DFT-r2SCAN gives the 197Au Mössbauer parameters of AuZn11In (space group C2/m) a quadrupole splitting (Au) of -1.81 mm/s, a field gradient Vzz (Au) of -15.5 ×10²¹ V/m² and a field gradient's asymmetry (Au) of 0.79.
r²SCAN with spin–orbit coupling gives V2RuIr (space group Immm) an orbital moments (spins along b, Ir) of 0.009 μB.
r²SCAN shifted to the HSE06 gap predicts that K3CrPu2S6 (space group C2/m) has a direct absorption at 589 nm of 14 per μm.
DFT-r2SCAN gives Th2S3 (space group Pnma) a Curie temperature of 17 K, a mean field temperature of 21 K, a Curie Weiss temperature of 20 K, a magnon bandwidth of 93 meV, a spin wave stiffness of 424 meV Å² and an exchange stiffness of 0.41 pJ/m.
DFT-r2SCAN gives the 197Au Mössbauer parameters of KAuCO3 (space group Ibca) a quadrupole splitting (Au) of -2.30 mm/s, a field gradient Vzz (Au) of -21.0 ×10²¹ V/m² and a field gradient's asymmetry (Au) of 0.44.
DFT-r2SCAN gives Pd6PtGa2 (space group Fmmm) a field gradient Vzz (Pt) of 7.15 ×10²¹ V/m² and a field gradient's asymmetry (Pt) of 0.46.
r²SCAN with spin–orbit coupling predicts that Co3Ni8 (space group C2/m) has a magnetic anisotropy constant of 0.64 MJ/m³, a magnetic anisotropy energy of 0.042 meV per magnetic atom, a magnetic anisotropy field of 1.4 T, a magnetic hardness parameter of 0.78 and a bound on the energy product of 261 kJ/m³.
r²SCAN with spin–orbit coupling gives TaNiRhGa (space group I-4m2) an orbital moments (spins along a, Rh) of 0.012 μB and an orbital moments (spins along a, Ga) of -0.003 μB.
GW (G0W0 from r²SCAN) predicts that BaAg2SiSe4 (space group I-42m) has a calculated band gap of 1.51 eV. As measured, BaAg2SiSe4 (I-42m) has a band gap of 1.83 eV (tetragonal).
r²SCAN+rVV10 gives Rb3AuSe2 (space group R-3c) a field gradient Vzz (Au) of -53.9 ×10²¹ V/m² and a field gradient's asymmetry (Au) of 0.00.
DFT-r2SCAN gives CaAg2F8 (space group I422) a rms displacement at 298 K (Ag, c) of 0.117 Å, a rms displacement at 298 K (Ag, perpendicular to c) of 0.098 Å, a rms displacement at 298 K (Ca, c) of 0.096 Å, a rms displacement at 298 K (Ca, perpendicular to c) of 0.110 Å, a rms displacement at 298 K (F, c) of 0.153 Å and a rms displacement at 298 K (F, perpendicular to c) of 0.137 Å.
r²SCAN with spin–orbit coupling gives Cr2TaSe6 (space group C2/m) an orbital moments (spins along b, Cr) of 0.003 μB, an orbital moments (spins along b, Ta) of -0.005 μB, an orbital moments (spins along [0.46 0 1], Cr) of -0.001 μB and an orbital moments (spins along [0.46 0 1], Ta) of -0.013 μB.
r²SCAN with HSE06 band edges predicts that a native Zr interstitial in Y4Zr3O12 (space group P-1) has a transition level below conduction band (0/-1) of 0.56 eV.
HSE06 with spin–orbit coupling gives W3MoSe8 (space group P-6m2) a undoped conductivity over relaxation time (c, 600 K) of 4.8e-06 ×10¹⁸ per Ω m s and a undoped conductivity over relaxation time (c, 900 K) of 0.00058 ×10¹⁸ per Ω m s.
r²SCAN with spin–orbit coupling predicts that electron transport in Cs2CeCl6 (space group P-3m1) (remark: The undoped crystal's own electrons and holes change the coefficient by 10 μV/K or more up to 10¹⁹ per cm³ at 900 K, and the second set's often at heavier doping and lower temperature too. Those values, of which some even have their sign reversed, hang on the gap, and on giving electrons and holes the same relaxation time. r2SCAN usually makes a gap too narrow. HSE06 gives these bands a gap of 3.09 eV; The electrons are so heavy that they may hop rather than move in bands, which the calculation assumes) has a Seebeck coefficient at 300 K (doping 1e+19 per cm³) of -576 μV/K, a Seebeck coefficient at 300 K (doping 1e+20 per cm³) of -377 μV/K and a Seebeck coefficient at 300 K (doping 1e+21 per cm³) of -170 μV/K.
DFT-r2SCAN gives V3CoNi4 (space group I4/mmm) a Curie Weiss temperature of 2.7 K.
DFT-HSE06 predicts that a pair made of Be incorporated on the Ga sublattice and a Ga vacancy defect in zinc-blende GaSb (remark: Be_Ga–v_Ga can rearrange into a lower defect; another spin is within 0.1 eV) has a net spin moment (charge -1) of 1 μB.
DFT-HSE06 predicts that CoRhTaO6 (space group P42nm) has a calculated least direct gap of 1.10 eV.
DFT-HSE06 gives Ga on Sn's site in MgGa2SnAs4 (space group I-42m) a transition level above valence band (0/-1) of 0.03 eV and a transition level below conduction band (0/-1) of 1.14 eV.
G0W0 and the Bethe-Salpeter equation, for the lowest exciton, which may be dark or indirect gives K2Ce(PO4)2 (space group I41/amd) (single point on the r2SCAN geometry) a calculated optical gap of 2.38 eV. Experimentally, K2Ce(PO4)2 (P21/c) has a band gap of 2.46 eV (optical absorption).
r²SCAN+rVV10 gives TeS2 (space group C2) a rms displacement along one axis at 298 K (Te) of 0.135 Å and a rms displacement along one axis at 298 K (S) of 0.143 Å.
DFT-r2SCAN predicts that Sr6GaAl (space group I4/mmm) has a net moment of 0.00 μB/atom.
r²SCAN with spin–orbit coupling predicts that Cu3MnS4 (space group I-42m) has an orbital moments (spins along c, S) of -0.003 μB and an orbital moments (spins along a, S) of -0.003 μB.
DFT-r2SCAN predicts that the 193Ir Mössbauer spectrum of Zr3Ir2CuAl3 (space group P-62m) has a quadrupole splitting (Ir) of 6.83 mm/s, a field gradient Vzz (Ir) of 44.3 ×10²¹ V/m² and a field gradient's asymmetry (Ir) of 0.00.
DFT-HSE06 gives a native Ge interstitial in BeGeAs2 (space group I-42d) a transition level above valence band (+2/0) of 0.66 eV and a transition level below conduction band (+2/0) of 0.64 eV.
r²SCAN with HSE06 band edges predicts that Cr incorporated on the Li sublattice in Rb2Li14Pb3O14 (space group Immm) (Wyckoff 8l, x/a = 0, y/b = 0.35, z/c = 0.27) (remark: further charges may be stable) has a transition level above valence band (0/-2) of 3.23 eV and a transition level below conduction band (0/-2) of 0.19 eV.
G0W0 from r²SCAN, plus r²SCAN's shift by spin-orbit coupling predicts that stannite Cu2ZnGeSe4 (space group I-42m) (on the HSE06 structure) has a calculated band gap of 0.65 eV. Experiment gives Cu2ZnGeSe4 (phase not stated) a band gap of 1.57 eV (300 K, direct, average or recommended value).
DFT-r2SCAN gives MgIr3Al2 (space group P4/mmm) a least unscreened plasma energy over polarisations of 5.83 eV, a lowest plasmon of 19.81 eV and a width of hyperbolic range of 0.00 eV.
r²SCAN with HSE06 band edges predicts that Ni on Ba's site in NiAs-type BaO (space group P63/mmc) (in the growth that favours it most) has a formation energy with Fermi level at valence band top (charge +2) of 0.05 eV.
r²SCAN+U+rVV10 gives RbTlFe2I8 (space group C2/m) an electron density of states mass of 11 m_e, an effective density of conduction states at 300 K of 9.5e+20 per cm³, a distance to the next conduction band of its spin of 0.00 eV, a hole mass of 2.9 m_e, a hole density of states mass of 5.5 m_e and an effective density of valence states at 300 K of 3.2e+20 per cm³.
HSE06 with spin–orbit coupling gives electron transport in As2Se2S (space group C2/m) a highest power factor over relaxation time (with a coefficient of at least 100 microvolt per K, 900 K) of 38 ×10¹⁰ W/(m K² s).
r²SCAN with HSE06 band edges predicts that interstitial B in B2AsP (space group P-4m2) (remark: further charges may be stable) has a transition level above valence band (+1/0) of 0.70 eV, a transition level below conduction band (+1/0) of 1.10 eV, a transition level above valence band (0/-1) of 1.25 eV and a transition level below conduction band (0/-1) of 0.56 eV.